With vdW-DF-cx, we obtain for ordered Ga<sub>1.5</sub>Al<sub>0.5</sub>BN<sub>3</sub> (space group Amm2, #38) (at 0.5 GPa) a m<sub>e</sub>* of 0.32 m0.

With SevenNet-l3i5 (machine-learned potential), we obtain for Li2VNbS6 (space group R-3) (remark: without LO-TO splitting) a highest optical phonon frequency at Γ of 404 1/cm.

Calculations on intermetallic AuCd<sub>3</sub> (space group Pm-3m, #221) (-0.8% biaxial strain in the (001) plane) with MACE-MPA-0 (machine-learned potential) yield an E(ε) − E(0) of 0.579 meV/atom and an avg. in-plane stress (+ = tension) of -0.580 GPa.

Calculations on hcp Cu (+1.6% biaxial strain in the (0001) plane) with DFT-PBEsol yield a mean atomic volume of 11.6 Å3/atom. In the lab, unstrained Cu (Fm-3m) shows a volume of 11.50 Å³/atom (diffraction).

With DFT-PBE, we obtain for ordered Ga<sub>0.5</sub>Al<sub>0.5</sub> (space group R-3m, #166) (-1.5% biaxial strain in the (10-10) plane) (remark: doubtful) an E(ε) − E(0) of 0.909 meV/atom.

With DFT-r2SCAN, we obtain for the scandium cobalt germanide Sc<sub>3</sub>Co<sub>2</sub>Ge<sub>3</sub> (space group Cmcm, #63) (+2% biaxial strain in the (001) plane) a calculated energy band gap of 0.00 eV.

With AM05, we obtain for cubic CaTiO3 (space group Pm-3m) a formation energy of -3.30 eV atom⁻¹. In the lab, CaTiO3 (Pnma) shows a formation enthalpy of -1660.6 kJ/mol (298 K).

With GLLB-SC, we obtain for ordered Ga<sub>0.5</sub>Al<sub>0.5</sub>N (space group P3m1, #156) a hole effective mass m<sub>h</sub>* harmonically averaged over directions of 0.658 m0.

Calculations on intermetallic CrFeZnIn (space group P4mm, #99) with DFT-PBE yield a mass density of 7.795 g/cc, an average distance from each atom to its closest neighbor of 2.660 Å, a lattice constant a of 3.222 Å, a lattice constant c of 5.909 Å and a mean distance between the indium site and the 14 closest atoms of 2.941 Å.

Calculations on ordered W<sub>0.75</sub>Mo<sub>0.25</sub>S<sub>0.5</sub>Se<sub>1.5</sub> (space group P3m1, #156) (+1.2% uniaxial strain along [11-20]) with PBE+D3(BJ) yield a lattice constant a of 3.248 Å, a lattice constant c of 25.14 Å, a mass density of 8.508 g/cc, an average distance from each atom to its closest neighbor of 2.488 Å, a min. Mo–1NN distance of 2.516 Å and a largest Mo–ligand distance in the first coordination shell of 2.526 Å.

Calculations on Hf2Zr2CN3 (space group Imm2) (-2% biaxial strain in the (010) plane) with DFT-PBEsol yield a calculated energy band gap of 0.00 eV.

Calculations on Ta3Ge2Si (space group P-3m1) with PET-OMAD-S (machine-learned potential) yield a bulk modulus B of 156 GPa.

Calculations on ordered Sn<sub>0.5</sub>Ge<sub>0.5</sub>O<sub>2</sub> (space group Cmmm, #65) (+1.5% uniaxial strain along [010], other dimensions held) with HSE06@PBE yield a calculated smallest valence-to-conduction band gap at the same k-point of 2.232 eV.

With DFT-PBEsol, we obtain for the titanium silicide TiSi<sub>2</sub> (space group Fm-3m, #225) a magnetic moment per atom of 0.08 Bohr magnetons per atom.

Calculations on Zn2SeTe (space group P3m1) (+2% uniaxial strain along [0001]) with DFT (LDA) (remark: without LO-TO splitting) yield a highest optical phonon frequency at Γ of 213 1/cm.

With PET-MAD-S 1.6 (machine-learned potential), we obtain for Sn3GeO8 (space group Immm) (-0.75% uniaxial strain along [010]) a mean atomic volume of 11.3 Å3/atom.

Calculations on the indium aluminum oxide InAlO<sub>3</sub> (space group R3, #146) (-0.5% biaxial strain in the (0001) plane) with DFT-PBEsol yield an E(ε) − E(0) of 0.775 meV/atom and an avg. in-plane stress (+ = tension) of -2.036 GPa.

With MACE-MPA-0 (machine-learned potential), we obtain for C6 Hf1 Si3 V2 (space group P31m, #157) a mean atomic volume of 11.6 Å3/atom.

With DFT-PBEsol, we obtain for intermetallic KMg<sub>2</sub>Ga (space group F-43m, #216) a softest optical mode frequency at q = 0 (negative if unstable) of 85.43 1/cm.

With DFT-PBEsol, we obtain for the hafnium titanium nitride HfTi<sub>2</sub>N<sub>3</sub> (space group P-3m1, #164) (-0.8% biaxial strain in the (11-20) plane) (remark: doubtful: the k-mesh, or the interpolation on it, may be too coarse) a density of electronic states g(E) within roughly 0.2 eV on either side of the Fermi level of 0.346 states/eV per atom.

With PBE+U, we obtain for LiCuV3O7 (space group P21/m) a highest spin moment of any atom of 1.510 μB.

With PET-OMAD-S (machine-learned potential), we obtain for ordered BaZr<sub>0.5</sub>Ti<sub>0.5</sub>O<sub>3</sub> (space group P4/mmm, #123) (+0.8% uniaxial strain along [001]) a mean atomic volume of 13.6 Å3/atom.

Calculations on As2 In3 Sb1 (space group P3m1, #156) (+1.5% uniaxial strain along [11-20]) with PET-OMat-S (machine-learned potential) yield an E(ε) − E(0) of 1.073 meV/atom and a tension-positive uniaxial stress of 0.769 GPa.

With r²SCAN+D4, we obtain for As4 Ga8 N1 P3 (space group R3m, #160) (+1.5% biaxial strain in the (0001) plane) a calculated energy band gap of 0.00 eV.